Computed values

formula  space group  system  theory  remark  result  experimental value
strontium scandium telluride (SrScTe3)  No. 12  -  DFT-PBEsol  -  mean distance from Sr to its 7 nearest neighbours 3.461 Å  -
lanthanum niobium oxide (La3NbO7)  No. 63  -  DFT-PBEsol  without LO-TO splitting  highest zone-center phonon frequency 806 cm-1  -
strontium bismuth hafnium oxide (SrBi2HfO6)  No. 146  at 6 GPa  DFT (r2SCAN)  without LO-TO splitting  highest zone-center phonon frequency 656 cm-1  -
BiTi2SbAs2  No. 8  -  DFT (LDA)  -  density of states within about 0.4 eV of the Fermi level 0.365 states/eV per atom; energy of mixing from Ti2BiSb3 and Ti2BiAs3 in the Fmm2 structure 9.395 meV/atom  -
Al6N2PAs3  No. 156  -  AK13  doubtful: the gap is so narrow that the bands may be inverted  hole mass (harmonic mean over directions) 0.420 m_e  -
platinum nickel oxide (PtNi3O6)  No. 146  -  DFT-PBEsol  -  bulk modulus 224 GPa  -
ZrAg2In4  P4/mmm  -  hybrid DFT (HSE06)  -  density of states within about 0.2 eV of the Fermi level 0.281 states/eV per atom  -
Zn3Hg2S2Te3  No. 44  -  hybrid DFT (HSE06)  -  calculated band gap 0.70 eV  -
cesium sodium cadmium antimonide (CsNaCd2Sb2)  No. 164  -  DFT-PBEsol  -  bulk modulus 26 GPa  -
cesium sodium zinc fluoride (Cs2NaZnF6)  No. 225  -  DFT (r2SCAN)  -  density 4.722 g/cm³; mean distance to the nearest neighbour 2.232 Å; lattice constant a 8.700 Å; mean distance from the Cs site to its 12 nearest neighbours 3.083 Å  -
Nb-V-Cr compound Nb3V2Cr  No. 65  -  HSEsol  -  calculated band gap 0.00 eV  -
HgPSeS2  No. 12  at the lattice parameters of ZnPSeS2  rVV10  -  lowest optical phonon at the zone centre (negative if imaginary) -27.53 cm⁻¹  -
Ga2PAs  No. 11  -  evGW0@r2SCAN  -  calculated band gap 0.96 eV  Ga2PAs (alloy, F-43m): band gap = 2.0 eV (300 K)
strontium copper silver arsenide (Sr3CuAg2As3)  No. 155  -  HSE12s  -  volume 24.7 Å³/atom  -
lanthanum tungsten oxide (LaWO4)  No. 65  -  DFT (r2SCAN)  -  volume 14.4 Å³/atom  -
chalcopyrite CuBSe2  I-42d  -  PET-MAD-S 1.6 (machine-learned potential)  -  volume 16.9 Å³/atom  -